Computed values

crystal & symmetry & case & measured & theory & remark & V/N [Å3/atom] \\
\hline
Ir2Rh4Al3Ga3 & Pmmm & 1 + 1 superlattice & - & HSE & - & 13.3 \\
YZrNi$_{2}$Al & #44 & - & - & PET-OMat-S (machine-learned potential) & - & 17.4 \\
Y2MnRh2 & Immm & - & - & GGA-PBEsol & - & 19.3 \\
LaCoCuSi$_{2}$ & #129 & - & - & GGA-PBEsol & - & 16.0 \\
Ni$_{2}$Al$_{3}$ & #139 & - & - & BEEF-vdW & - & 12.9 \\
CsNiS$_{2}$ & #166 & - & - & r²SCAN & - & 21.9 \\
VCoGe$_{2}$ & #129 & - & - & r²SCAN & - & 13.4 \\
In$_{2}$Ga$_{2}$PN$_{2}$Sb & #81 & 2/2 superlattice & - & r²SCAN & - & 19.2 \\
cubic TiAl$_{3}$ & - & - & - & r2SCAN+SOC & - & 15.5 \\
V$_{6}$GaIr & #210 & 2/2 superlattice & - & r²SCAN & - & 13.4 \\
HfTiAg2 & P21/m & 4 + 4 superlattice & - & r²SCAN & - & 18.1 \\
Hf$_{6}$MnInBi & #174 & - & - & r²SCAN & - & 21.1 \\
CsSbS$_{2}$ & #160 & - & CsSbS2 (P21/c): volume = 32.64 Å³/atom (diffraction) & GGA-PBEsol & - & 28.3 \\
TiV$_{2}$MoN$_{2}$ & #44 & - & - & r²SCAN & - & 11.2 \\
3R-WS2 & R3m & - & volume = 17.74 Å³/atom (diffraction) & HSE06+D3(BJ) & - & 16.7 \\
RuPS & #14 & - & - & r²SCAN & - & 15.0 \\
1T-GeS2 & P-3m1 & - & GeS2 (I-42d): volume = 22.88 Å³/atom (diffraction) & PET-OMAD-S+D3(BJ) (machine-learned potential) & doubtful: it relaxed to a cell whose proportions differ from the given one's by over 8% & 18.1 \\
ScHBr$_{2}$ & #194 & - & - & rev-vdW-DF2 & - & 19.2 \\
NaNbO3 & Pm-3m & - & volume = 12.24 Å³/atom (diffraction) & HSE & - & 12.1 \\
Mg$_{2}$Cd$_{4}$S$_{4}$TeSe & #8 & - & - & HSE & - & 26.6 \\
Mg2Zn2SSe3 & Fmm2 & 1 + 1 superlattice & - & PET-OMAD-S+D3(BJ) (machine-learned potential) & - & 22.6 \\
Ni$_{2}$Pd$_{2}$Si & #65 & 1/1 superlattice & - & GGA-PBEsol & - & 13.1 \\
Al2SbAs & P-421m & 2 + 2 superlattice & - & HSE & - & 27.2 \\
YHoGa$_{4}$ & #216 & 1/1 superlattice & - & GGA-PBEsol & - & 18.9 \\
TiCoSi & #62 & - & - & r²SCAN & - & 12.8 \\
B$_{4}$SbAsP$_{2}$ & #6 & 1/1 superlattice & - & GGA-PBEsol & - & 13.5 \\
SrPtSi$_{2}$Ge & #107 & - & - & HSE & - & 19.1 \\
Mn4Al2InGa & P4/mmm & 1 + 1 superlattice & - & rVV10 & - & 14.3 \\
Ti$_{2}$Co$_{2}$SiGe & #11 & 2/2 superlattice & - & r²SCAN & - & 13.2 \\
SrAgAu4 & P-6m2 & - & - & r²SCAN & - & 21.3 \\
Cs2AuCuTe2 & C2/m & - & - & r²SCAN & - & 43.7 \\
Ta$_{2}$Ti$_{2}$WRu$_{3}$ & #99 & 2/2 superlattice & - & HSE & - & 15.3 \\